Calculated properties

r2SCAN predicts that Sr23ZnZr4O32 (Cm) has a net magnetization of 0.0 μB/atom.
r2SCAN gives ZnBe2S3 (Cc, No. 9) a net magnetization of 0.0 μB/atom.
r2SCAN gives Eu4ZrN4 (R-3m) a net magnetization of 0.0 μB/atom.
r²SCAN+U predicts that Ho2Mn2O7 (P2_1, No. 4) (remark: 4f moments left out; the magnetic order is undecided) has a net magnetization of 0.5 μB/atom. Experimentally, Ho2Mn2O7 (Fd-3m) has a saturation moment per atom of 1.127 μB (powder, SQUID saturation magnetisation at 5 K).
r2SCAN predicts that Na6Cd4(O2)(SO4)6 (P3, No. 143) has a net magnetization of 0.0 μB/atom.
r2SCAN predicts that LuIn3 (Pm-3m, No. 221) has a net magnetization of 0.0 μB/atom.
r²SCAN+rVV10 predicts that SiBCP (R3m, No. 160) has a net magnetization of 0.0 μB/atom.
rev-vdW-DF2 gives Te2Se (P6_3mc, No. 186) a net magnetization of 0.0 μB/atom.
r2SCAN predicts that Eu3GaO (Pm-3m, No. 221) (remark: the magnetic order is undecided) has a net magnetization of 4.3 μB/atom.
r2SCAN predicts that BaNiCu4 (P-6m2, No. 187) has a net magnetization of 0.0 μB/atom.
PBEsol gives LaTiN2 (P4/nmm) a net magnetization of 0.0 μB/atom.
r2SCAN gives Tl4Sr8RhNb10ReO40 (P4/m, No. 83) a net magnetization of 0.0 μB/atom.
r2SCAN gives ZrPdAu (Pnma, No. 62) a net magnetization of 0.0 μB/atom.
r²SCAN+U gives Mo5O12 (P2_13, No. 198) a net magnetization of 0.0 μB/atom.
r2SCAN gives Na7O2(PO4) (P21) a net magnetization of 0.0 μB/atom.
r²SCAN+rVV10 predicts that InTe (P2/m) has a net magnetization of 0.0 μB/atom.
r2SCAN predicts that layered perovskite Na2La2Ti3O10 has a net magnetization of 0.0 μB/atom.
PBEsol gives Rh4Pd3 (R-3m, No. 166) a net magnetization of 0.0 μB/atom.
r²SCAN+rVV10 gives Ac2AsP (R-3m) a net magnetization of 0.0 μB/atom.
HSE06 predicts that AcBiAl2O6 (Pmc2_1, No. 26) has a net magnetization of 0.0 μB/atom.
r2SCAN gives NaSn2F9 (P-3c1, No. 165) a net magnetization of 0.0 μB/atom.
r2SCAN gives CuPt3O6 (Cmmm) (remark: the magnetic order is undecided) a net magnetization of 0.1 μB/atom.
r2SCAN gives LaY3Hf2Ta2N10 (Amm2) a net magnetization of 0.0 μB/atom.
r2SCAN predicts that Ta2NiRhB2 (Pmn2_1, No. 31) has a net magnetization of 0.0 μB/atom.
r²SCAN+rVV10 predicts that K2Na2TlHg2VSe6S2 (P2, No. 3) has a net magnetization of 0.0 μB/atom.
r2SCAN gives Tm3BO6 (Cmc2_1, No. 36) (remark: 4f moments left out) a net magnetization of 0.0 μB/atom.
r2SCAN predicts that K2Zn2ThSe3S2 (Cmcm, No. 63) has a net magnetization of 0.0 μB/atom.
r²SCAN+rVV10 gives Tb4Y12As15Te (Im-3m, No. 229) (remark: 4f moments left out) a net magnetization of 0.0 μB/atom.
r²SCAN+U predicts that phenakite-type lithium molybdate has a net magnetization of 0.0 μB/atom.
r2SCAN gives Li6Zn3Ga2WS12 (P222, No. 16) a net magnetization of 0.0 μB/atom.
r²SCAN+U gives MgMnHfO4 (P4122) a net magnetization of 0.0 μB/atom.
r2SCAN gives Mo3NiPt2 (Cmmm, No. 65) a net magnetization of 0.1 μB/atom.